DFT results

Ti [P6/mmm]
functional: r²SCAN
remark: without LO-TO splitting
highest optical phonon frequency at Γ: 235 cm⁻¹

hexagonal La2O3 [P-3m1, trigonal], at 4 GPa
functional: PBEsol
remark: without LO-TO splitting
highest optical phonon frequency at Γ: 451 cm⁻¹
observed: La2O3 (P-3m1) at ambient pressure: highest zone-centre phonon = 408 cm⁻¹ (single crystal, Raman spectroscopy)

Al2S3 [Cc, monoclinic]
functional: PBEsol
remark: without LO-TO splitting
highest optical phonon frequency at Γ: 498 cm⁻¹

antifluorite Li2Se [Fm-3m, cubic], biaxially strained by -1% in the (111) plane
functional: PBEsol
remark: without LO-TO splitting
highest optical phonon frequency at Γ: 362 cm⁻¹

α-Sn [Fd-3m, cubic], at 6 GPa
functional: PET-OMat-S (machine-learned potential)
remark: without LO-TO splitting
highest optical phonon frequency at Γ: 209 cm⁻¹
observed: Sn (diamond cubic (alpha-Sn), Fd-3m): highest zone-centre phonon = 198 cm⁻¹ (film, 300 K, Raman spectroscopy)

K3P [Fm-3m, cubic]
functional: PBEsol
remark: without LO-TO splitting
highest optical phonon frequency at Γ: 145 cm⁻¹

K2NiF4-type SnBa2O4, +1.6% [001] uniaxial strain
functional: PBEsol
remark: without LO-TO splitting
highest optical phonon frequency at Γ: 621 cm⁻¹

cubic ReO3 [Pm-3m], -1.5% uniaxial strain along [110]
functional: PET-OMAD-S (machine-learned potential)
remark: without LO-TO splitting
highest optical phonon frequency at Γ: 738 cm⁻¹